Simulation summary

NaEuZn2 (P4/mmm) | SevenNet-l3i5 (machine-learned potential) (remark: not the ground state; without LO-TO splitting) | highest zone-center phonon frequency: 131 cm⁻¹
2H-Si0.5Ge0.5, +1% uniaxial strain along [1-100] | LDA (remark: without LO-TO splitting) | highest zone-center phonon frequency: 412 cm⁻¹ [lab value: Si0.5Ge0.5 (diamond-type random alloy, Fd-3m): highest zone-centre phonon = 490 cm⁻¹ (film, 300 K, Raman scattering)]
Cr2FeRuN (P4/mmm) | SevenNet-l3i5 (machine-learned potential) (remark: without LO-TO splitting) | highest zone-center phonon frequency: 660 cm⁻¹
In3Ga4P7 (R3m) | PET-OMat-S (machine-learned potential) (remark: without LO-TO splitting) | highest zone-center phonon frequency: 361 cm⁻¹
TaWRh6 (P4/mmm) | PET-OMat-S (machine-learned potential) (remark: without LO-TO splitting) | highest zone-center phonon frequency: 218 cm⁻¹
MgBeO2 (P3m1), +1% uniaxial strain along [1-100] | PBEsol (remark: without LO-TO splitting) | highest zone-center phonon frequency: 842 cm⁻¹
defect chalcopyrite CdAl2S4 | PBEsol (remark: without LO-TO splitting) | highest zone-center phonon frequency: 445 cm⁻¹ [lab value: highest zone-centre phonon = 446.9 cm⁻¹ (single crystal, Raman scattering at room temperature)]
NbS2, sheet, +6% biaxial strain in its plane | PBEsol (remark: without LO-TO splitting) | highest zone-center phonon frequency: 367 cm⁻¹
SnF2 (P41212), +0.8% uniaxial strain along [100] | PBE (remark: without LO-TO splitting) | highest zone-center phonon frequency: 414 cm⁻¹
YRh3C (Pm-3m), +1.5% uniaxial strain along [111] | r²SCAN+D3(BJ) (remark: without LO-TO splitting) | highest zone-center phonon frequency: 339 cm⁻¹
zinc-blende GaP, -3% biaxial strain in the (001) plane | GFN1-xTB (tight binding) (remark: without LO-TO splitting) | highest zone-center phonon frequency: 318 cm⁻¹ [lab value: unstrained GaP (zinc blende, F-43m): highest zone-centre phonon = 367 cm⁻¹ (Raman spectroscopy)]
GaAlP2 (P3m1), on the lattice of GaAlAs2 | PBE+D3(BJ) (remark: without LO-TO splitting) | highest zone-center phonon frequency: 384 cm⁻¹
M-type LuTaO4 (C2/c) | PBEsol (remark: without LO-TO splitting) | highest zone-center phonon frequency: 810 cm⁻¹
Mg2PdAg (P4/mmm), +1.2% biaxial strain in the (110) plane | PET-OMat-S (machine-learned potential) (remark: without LO-TO splitting) | highest zone-center phonon frequency: 260 cm⁻¹
Ag2AuSn (F-43m) | MACE-MPA-0 (machine-learned potential) (remark: without LO-TO splitting) | highest zone-center phonon frequency: 110 cm⁻¹
TaRhIrCo (Pmmm) | PET-OMat-S (machine-learned potential) (remark: without LO-TO splitting) | highest zone-center phonon frequency: 217 cm⁻¹
ZrCl4 (P2/c), +2.4% biaxial strain in the (010) plane, other dimensions held | PBE+D3(BJ) (remark: without LO-TO splitting) | highest zone-center phonon frequency: 393 cm⁻¹
FeIr3Sn4 (R3) | PET-OMat-S (machine-learned potential) (remark: not the ground state; without LO-TO splitting) | highest zone-center phonon frequency: 195 cm⁻¹
NiAl2 (Fm-3m) | MACE-MPA-0 (machine-learned potential) (remark: without LO-TO splitting) | highest zone-center phonon frequency: 302 cm⁻¹
WS2 (P63/mmc), -1.2% biaxial strain in the (0001) plane | r²SCAN+D3(BJ)-ATM (remark: without LO-TO splitting) | highest zone-center phonon frequency: 448 cm⁻¹ [lab value: unstrained WS2 (P63/mmc): highest zone-centre phonon = 438.3 cm⁻¹ (powder, 300 K, infrared reflectance)]
IrO2 (P42/mnm), -3% uniaxial strain along [110], other dimensions held | PET-OMat-S (machine-learned potential) (remark: without LO-TO splitting) | highest zone-center phonon frequency: 802 cm⁻¹ [lab value: unstrained IrO2 (rutile, P42/mnm): highest zone-centre phonon = 752 cm⁻¹ (A1g, highest of Raman-active modes only, Raman scattering)]
CdZn3S3Se (Pm) | Stillinger-Weber (force field) (remark: without LO-TO splitting) | highest zone-center phonon frequency: 452 cm⁻¹
Li4AgBr5 (R-3m) | PET-MAD-S 1.6 (machine-learned potential) (remark: without LO-TO splitting) | highest zone-center phonon frequency: 350 cm⁻¹
beta-brass (ZnCu) | PBE (remark: without LO-TO splitting) | highest zone-center phonon frequency: 196 cm⁻¹